[r2SCAN+SOC] orthorhombic V3PdAu (Fmm2, no. 42): N(E) within ~0.4 eV of EF = 0.814 states/eV per atom
[HISS] tetragonal Sc2Au2ZnCu (I4/mmm, no. 139): N(E) within ~0.4 eV of EF = 0.176 states/eV per atom
[HSE] tetragonal Au3BiSe4 (I-42m, no. 121): N(E) within ~0.4 eV of EF = 0.445 states/eV per atom
[r2SCAN+SOC] orthorhombic Y2Ag3Pt3P2 (Fmm2, no. 42): N(E) within ~0.4 eV of EF = 0.369 states/eV per atom, YPt3P–YAg3P mixing energy (P4mm endmembers as reference) = 97.27 meV per atom
[LDA] SnGe8Pb3 (Pmm2), at 0.5 GPa: N(E) within ~0.4 eV of EF = 0.170 states/eV per atom
[HSE06+D3(BJ)] W2Ta2S7Se (P3m1): N(E) within ~0.4 eV of EF = 0.274 states/eV per atom
[HSE] trigonal NiCuP2 (P-3m1, no. 164): N(E) within ~0.4 eV of EF = 0.220 states/eV per atom
[PBEsol+SOC] hexagonal TiSe (P63/mmc, no. 194): N(E) within ~0.4 eV of EF = 0.606 states/eV per atom
[r²SCAN] cubic Hf4GeC3 (Pm-3m, no. 221): N(E) within ~0.4 eV of EF = 0.140 states/eV per atom, shear modulus (VRH average) = 145.7 GPa, Young's modulus (Voigt–Reuss–Hill average) = 352.2 GPa, maximum zone-centre vibrational frequency of the computational cell = 453.3 cm-1, HfC–HfGe mixing energy (Fm-3m endmembers as reference) = 403.3 meV per atom, Poisson's ratio (Hill) = 0.209
[AM05] monoclinic SrAg2 (C2/m, no. 12): N(E) within ~0.4 eV of EF = 0.385 states/eV per atom
[PBEsol+SOC] monoclinic CrAu4 (C2/m, no. 12), (001) biaxial strain, ε = +4.5%: N(E) within ~0.4 eV of EF = 0.516 states/eV per atom, max. atomic spin moment ms = 3.476 μB, largest single-atom μ_orb (magnitude) = 0.025 μB [measured: unstrained CrAu4 (Au4X structure, I4/m): ordered moment 3.2 μB (for Cr, literature magnetic measurement)]
[SCAN] orthorhombic MgRuO4 (Pnc2, no. 30): N(E) within ~0.4 eV of EF = 0.627 states/eV per atom
[r²SCAN] rhombohedral W3Ta (R-3m, no. 166): N(E) within ~0.4 eV of EF = 0.380 states/eV per atom, maximum zone-centre vibrational frequency of the computational cell = 207.3 cm-1
[LDA] bcc Ta: N(E) within ~0.4 eV of EF = 1.300 states/eV per atom
[GGA-PBEsol] monoclinic InGaAl2Sb2As2 (Cm, no. 8): N(E) within ~0.4 eV of EF = 0.436 states/eV per atom, maximum zone-centre vibrational frequency of the computational cell = 262.5 cm-1
[r²SCAN] HfZrMoN3 (P63mc): N(E) within ~0.4 eV of EF = 0.463 states/eV per atom
[N12] Ti3VC2 (R-3m): N(E) within ~0.4 eV of EF = 0.699 states/eV per atom
[r²SCAN] Nb4AsP3 (Cm): N(E) within ~0.4 eV of EF = 0.239 states/eV per atom
[GGA-PBEsol] orthorhombic LaFeRhSi2 (F222, no. 22): N(E) within ~0.4 eV of EF = 0.586 states/eV per atom
[SCAN+rVV10] orthorhombic Ag2PbSTe2 (Cmc21, no. 36): N(E) within ~0.4 eV of EF = 0.504 states/eV per atom
[optB88-vdW] tetragonal ordered Hf1.5Zr0.5Rh (P4mm, no. 99): N(E) within ~0.4 eV of EF = 0.793 states/eV per atom
[LDA] orthorhombic MgScB4 (Pmma, no. 51), superlattice period 2 + 2: N(E) within ~0.4 eV of EF = 0.187 states/eV per atom
[HSE] tetragonal YMnFeSi2 (I-4m2, no. 119): N(E) within ~0.4 eV of EF = 0.269 states/eV per atom, spin polarisation near the Fermi level = -28.01 %, max. atomic spin moment ms = 3.915 μB
[r²SCAN] Hf4SnPbAs6 (I-42m), on the lattice of Hf4PbGeAs6: N(E) within ~0.4 eV of EF = 0.369 states/eV per atom